{"compound": "KNaSe6At2", "space_group": "R3", "method": "r²SCAN+D3(BJ)-ATM+SOC", "computed minimum direct band gap [eV]": 0.978}
{"compound": "AgInTe2", "space_group": "I-42d", "system": "at 2 GPa", "observed": "AgInTe2 (I-42d) at ambient pressure: smallest direct gap = 1.12 eV (300 K, absorption)", "method": "HSE", "computed minimum direct band gap [eV]": 1.086}
{"compound": "4H-SnS2", "space_group": "P63mc", "system": "at 2 GPa", "observed": "SnS2 (P-3m1) at ambient pressure: smallest direct gap = 2.88 eV (optical measurement)", "method": "LDA", "computed minimum direct band gap [eV]": 1.107}
{"compound": "NaLiGa2S4", "space_group": "I-4", "method": "HSE", "computed minimum direct band gap [eV]": 4.064}
{"compound": "ordered Sn0.125Si0.875", "space_group": "#25", "system": "on the lattice of GeSi7", "method": "B1WC", "computed minimum direct band gap [eV]": 0.974}
{"compound": "SnPbS3", "space_group": "#12", "observed": "SnPbS3 (orthorhombic, Pnma): band gap = 1.05 eV", "method": "HSE", "computed minimum direct band gap [eV]": 1.496}
{"compound": "KCsBrI", "space_group": "#160", "system": "-1% uniaxial strain along [0001]", "method": "HSE", "computed minimum direct band gap [eV]": 4.811}
{"compound": "Be3Zn2SeTe4", "space_group": "R3m", "method": "GGA-PBEsol", "computed minimum direct band gap [eV]": 1.192}
{"compound": "Hf2CN4", "space_group": "P-3m1", "system": "-2% uniaxial strain along [0001]", "method": "MGGAC", "computed minimum direct band gap [eV]": 3.169}
{"compound": "Zn2CsBO3Cl2", "space_group": "#155", "system": "-1.5% biaxial strain in the (0001) plane", "method": "evGW@r²SCAN", "computed minimum direct band gap [eV]": 8.057}
{"compound": "SnSrS2", "space_group": "#8", "system": "on the lattice of SrSnSe2", "method": "HSE", "computed minimum direct band gap [eV]": 1.407}
{"compound": "CsLaIn2Br6", "space_group": "R3", "method": "evGW0@r²SCAN", "computed minimum direct band gap [eV]": 5.482}
{"compound": "LaCaNaH6", "space_group": "#143", "method": "HISS", "computed minimum direct band gap [eV]": 5.058, "hole effective mass m_h* harmonically averaged over directions [m₀]": 1.464}
{"compound": "Mg4CsPAs2", "space_group": "#123", "system": "at 4.5 GPa", "method": "HISS", "computed minimum direct band gap [eV]": 1.838}
{"compound": "HgMg4SeTe4", "space_group": "#82", "method": "WC", "computed minimum direct band gap [eV]": 1.727}
{"compound": "In3AsS3", "space_group": "#8", "method": "RS-DDH", "computed minimum direct band gap [eV]": 1.366}
{"compound": "HfZnMgO4", "space_group": "#74", "method": "DD-r²SCANH+SOC", "computed minimum direct band gap [eV]": 6.378}
{"compound": "TiPt2S3Se3", "space_group": "P3m1", "system": "-1.5% biaxial strain in the (0001) plane", "method": "rVV10", "remark": "doubtful: the gap is so narrow that the bands may be crossed or inverted", "computed minimum direct band gap [eV]": 0.284}
{"compound": "K4IClBr2", "space_group": "#82", "system": "+2.25% biaxial strain in the (001) plane, other dimensions held", "method": "HSEsol", "computed minimum direct band gap [eV]": 4.910}
{"compound": "Cs2Li2SeTe", "space_group": "P4mm", "method": "HSE", "computed minimum direct band gap [eV]": 3.194, "hole effective mass m_h* harmonically averaged over directions [m₀]": 0.839}
{"compound": "SiC", "space_group": "#136", "system": "+1.6% biaxial strain in the (001) plane, other dimensions held", "observed": "unstrained SiC (cubic, F-43m): smallest direct gap = 6.0 eV (300 K)", "method": "HSE", "computed minimum direct band gap [eV]": 4.092}
{"compound": "Al2MgSe4", "space_group": "#166", "method": "HSE06+D3(BJ)", "computed minimum direct band gap [eV]": 2.021}
{"compound": "NaHf2N3", "space_group": "P-3m1", "method": "evGW0@PBEsol", "computed minimum direct band gap [eV]": 3.711}
{"compound": "1T-PtS2", "space_group": "P-3m1", "system": "+2.25% shear strain between [1-100] and [0001]", "method": "rVV10", "computed minimum direct band gap [eV]": 0.637}